First-principles data

AlCuMo [I4mm] by DFT (r2SCAN) => near-Fermi-level density of states (DOS, window half-width ≈ 0.2 eV) 0.460 states/eV per atom, ⟨vF⟩ 4.965 10⁵ m/s, direction-averaged Drude plasma frequency 5.050 eV, in-plane Drude plasma frequency 5.476 eV, intraband plasma energy for polarisation parallel to the c axis 4.066 eV, direction-averaged ρλ 11.31 10⁻¹⁶ Ω m²
SnCuAu₄ [Cmmm] by hybrid DFT (HSE06) => near-Fermi-level density of states (DOS, window half-width ≈ 0.2 eV) 0.267 states/eV per atom
cubic titanium trialuminide by PET-OMat-S (machine-learned potential) (remark: without LO-TO splitting) => maximum zone-center phonon frequency (no LO-TO splitting) 337 cm-1
VAlGaInAs₄ [Pm] by DFT (r2SCAN) => maximum site-projected spin moment 1.919 μB
CuKS [Cmcm] by DFT (PBEsol) => calculated Eg^dir 0.480 eV
α-germanium(IV) nitride, ε_[112̄0] = -2.4%, uniaxial by DFT (PBEsol) => total (electronic + ionic) dielectric constant 10.0 [observed: Ge3N4 (phase not stated): static permittivity 6.5 (film)]
Al₂AgNaS₄ [I4̄], under biaxial strain of -2% in the (001) plane by DFT (r2SCAN) => lowest zone-centre optic mode frequency (negative when imaginary) 58.26 cm-1
CaLiP [P6₃/mmc] by TPSS => formation enthalpy -1.11 eV atom⁻¹
Se₄O₉ [R3̄] by MACE-MPA-0+D3(BJ) (machine-learned potential) => bulk elastic modulus 34 GPa
Sn₂Cd₂P₃Sb [C2], under biaxial strain of +4.5% in the (010) plane by DFT (r2SCAN) (remark: doubtful: the gap is so narrow that the bands may be crossed or inverted) => calculated Eg^dir 0.142 eV
GaAlN2 [P4/nmm], at 4 GPa by PET-OMat-S (machine-learned potential) => κl,avg (300 K) 15.94 W/(m K), lattice thermal conductivity perpendicular to the c axis at 300 K 16.91 W/(m K), lattice thermal conductivity in the c direction at 300 K 14.00 W/(m K), average lattice thermal conductivity of the isotopically pure crystal at 300 K 16.03 W/(m K)
Al2B2P3Sb [R3m] by TM => calculated band-gap energy 0.53 eV
MoNbN₂ [Pmc2₁] by DFT (r2SCAN) => formation enthalpy -0.88 eV atom⁻¹
SbS₂ [C2/m], under biaxial strain of -1% in the (001) plane by HSE06+D3(BJ) => calculated Eg^dir 1.002 eV, elastic strain energy 1.516 meV/atom, average in-plane stress (tensile positive) -1.144 GPa
BaSe₃ (barium triselenide) [P4̄2₁m] by PET-OMat-S+D3(BJ) (machine-learned potential) => κl,avg (300 K) 0.975 W/(m K), lattice thermal conductivity perpendicular to the c axis at 300 K 0.952 W/(m K), lattice thermal conductivity in the c direction at 300 K 1.020 W/(m K), average lattice thermal conductivity of the isotopically pure crystal at 300 K 0.980 W/(m K) [observed: thermal conductivity 1.07 W/(m K) (polycrystal, 295 K, total thermal conductivity of a semiconductor)]
GeSi5C2 [Amm2] by GFN1-xTB (tight binding) (remark: without LO-TO splitting) => maximum zone-center phonon frequency (no LO-TO splitting) 524 cm-1
Hg₂Zn₃PbS₅Se [Cm] by DFT (r2SCAN) (remark: without LO-TO splitting) => maximum zone-center phonon frequency (no LO-TO splitting) 334 cm-1
AlHfSe [P4/nmm] by optPBE-vdW => atomic volume 19.7 Å³ per atom
GaCdAsS [R3m] by hybrid DFT (HSE06) => calculated Eg^dir 1.411 eV, hole effective mass mh* harmonically averaged over directions 0.172 m_0
rock-salt magnesia, ε_[001] = +1%, uniaxial by rigid-ion Morse (force field) => elastic strain energy 0.681 meV/atom, axial stress under uniaxial loading (tensile positive) 2.252 GPa
Nb₆Ti₂Zr [Fmmm] by PET-OMat-S (machine-learned potential) => isotropic aggregate VS 1.287 km s⁻¹, Debye temperature derived from elastic moduli 164.9 K
L12 Ir₃Ti [Pm3̄m] by PET-OMAD-S (machine-learned potential) => lowest zone-centre optic mode frequency (negative when imaginary) 130.9 cm-1
KTaO₃ (KTO) [Pm3̄m], ε_[111] = +2%, uniaxial by DFT (r2SCAN) => unit-cell parameter a 4.002 Å, mass density 6.945 g/cc, mean NN distance 2.162 Å, smallest first-neighbour distance of tantalum 2.001 Å, longest Ta bond length in the first coordination shell 2.001 Å, avg. transverse strain εT -0.549 % [observed: unstrained KTaO3 (cubic perovskite, Pm-3m): density 7.022 g/cm³ (calculated from crystal structure); unstrained KTaO3 (perovskite, Pm-3m): a = 3.99 Å (cubic perovskite cell)]
pyrite-type SiN₂, under biaxial strain of +1.2% in the (001) plane by MACE-MPA-0 (machine-learned potential) => atomic volume 7.5 Å³ per atom